Simulation summary

formula	symmetry	system	method	remark	result	observed
CdI2-type PtSe2	-	+3% biaxial (0001) strain at constant perpendicular cell length	PBE+D3(BJ)	-	lowest Γ-point phonon frequency excluding acoustic modes (imaginary reported as negative) 150.0 cm-1	-
tetragonal TaS4	P4/mcc	-	PET-OMat-S (machine-learned potential)	-	VRH shear modulus G 51.76 GPa; Hill-averaged Young's modulus 120.5 GPa; c11 146.2 GPa; c12 23.60 GPa; c13 11.11 GPa; c33 154.1 GPa	-
paraelectric LiNbO3	R-3c	-	PBE	-	hole conductivity effective mass (directional harmonic mean) 1.905 mₑ	-
hexagonal Cu4Zn	P-6m2	-	PBE	-	average volume per atom 12 Å3/atom	-
orthorhombic La3NbO7	Cmcm	uniaxial [100] strain of +2.4%, laterally clamped	PBEsol	doubtful	average electron effective mass 1.44 mₑ	-
Ca2ZrTiO6	Fm-3m	-	rSCAN	doubtful: it includes the strain energy of another functional's geometry	energy difference ΔE with respect to the P4/mmm phase -17.18 meV per atom	-
orthorhombic Bi2Ga2Al2Se9	Pbam	-	MACE-MPA-0 (machine-learned potential)	without LO-TO splitting	maximum zone-center phonon frequency (no LO-TO splitting) 302 cm-1	-
Zn3S2Se	C222	+2.4% uniaxial strain along [010]	PBE	-	average volume per atom 19 Å3/atom	-
rutile NbO2	-	-	revTPSS	doubtful: it includes the strain energy of another functional's geometry	enthalpy of formation -2.5 eV/atom	formation enthalpy = -2.75 eV/atom (rutile type)
NaMnAs	P4/nmm	-	PBEsol	-	theoretical min. direct gap 0.362 eV	-
monoclinic PbMnTe2	C2/m	-	MACE-MPA-0 (machine-learned potential)	-	bulk elastic modulus 45 GPa	-
hexagonal LiZn2	P63/mmc	with the lattice vectors of MgZn2	PBE	-	mean nearest-neighbor separation 2.721 Å; mean distance d_avg of the 16 nearest atoms from the Li site 3.091 Å	-
rhombohedral Sn2GeSi4	R3m	(0001) plane strained biaxially by -0.5%	PBE	-	theoretical Eg 0.0 eV	-
trigonal Ti4Ru2CN	P-3m1	-	PBE	-	density of states within about 0.2 eV of the Fermi energy 0.528 states/eV per atom	-
YSc2In2N5	P1	-	LDA	doubtful: it includes the strain energy of another functional's geometry	enthalpy of formation -1.3 eV/atom	-
trigonal CsScMoWO8	P3m1	-	r2SCAN	-	theoretical Eg 4.2 eV	-
hexagonal SnGe	P63/mmc	-	PBE	-	average volume per atom 25 Å3/atom	-
Ga12PbSn	P4/mmm	at 6 GPa	PBE	-	average volume per atom 28 Å3/atom	-
orthorhombic MgSiN2	Pna21	+2.4% biaxial strain in the (010) plane, other dimensions held	PET-OMat-S (machine-learned potential)	-	E(ε) − E(0) 14.35 meV per atom; mean in-plane stress σ∥ (positive = tensile) 8.491 GPa	-
PdNiGe2	Pmn21	-2.4% biaxial strain in the (001) plane	PET-OMat-S (machine-learned potential)	-	E(ε) − E(0) 9.078 meV per atom; mean in-plane stress σ∥ (positive = tensile) -4.065 GPa	-
NiClI	-	2D sheet, biaxially strained in plane by +1%	LDA+U	doubtful	conduction band minimum below the vacuum level 5.5 eV	-
trigonal Al4Se3S	P3m1	-	rev-vdW-DF2	-	enthalpy of formation -0.8 eV/atom	-
monoclinic SnSiO4	P2	(001) plane strained biaxially by +1%	rigid-ion Morse (force field)	-	average volume per atom 16 Å3/atom	-
tetragonal HfTiN2	P4/mmm	-	revPBE	-	average volume per atom 11 Å3/atom	-
BC8 Si	-	-	PBEsol	doubtful	empirically predicted hardness HV 9.980 GPa; polycrystalline longitudinal sound velocity 8.348 km s⁻¹; isotropic aggregate VS 5.051 km s⁻¹; θD from the mean sound velocity 634.2 K	Debye temperature = 517 K (polycrystal, calorimetric, low-temperature heat capacity); Si (Fd-3m): microindentation hardness = 1150 kgf/mm², longitudinal speed of sound = 8429 m/s, transverse speed of sound = 5.34 km/s
cubic Se	Pm-3m	-	r2SCAN	doubtful: it includes the strain energy of another functional's geometry	energy difference ΔE with respect to the P3221 phase 246.3 meV per atom	-
Ba2AlNbO6	Fm-3m	-	RPBE	doubtful	average electron effective mass 1.07 mₑ	-
tetragonal Y3Si6N11	P4bm	-	PBEsol	-	cell length a 9.889 Å; cell length c 4.847 Å; density 4.128 g/cm3; mean nearest-neighbor separation 1.813 Å	-
rhombohedral Ti3V2N5	R-3m	at 10 GPa	r2SCAN	doubtful	density of states within about 0.2 eV of the Fermi energy 0.467 states/eV per atom	-
orthorhombic NbIrCoNi	Pmmm	-	PBE	-	enthalpy of formation -0.4 eV/atom	-
AuBS2	Pmc21	-	rSCAN	-	density of states within about 0.4 eV of the Fermi energy 0.152 states/eV per atom	-
monoclinic Si2GeO6	C2	-0.5% axial strain in the [010] direction	PBE	-	average electron effective mass 0.55 mₑ	-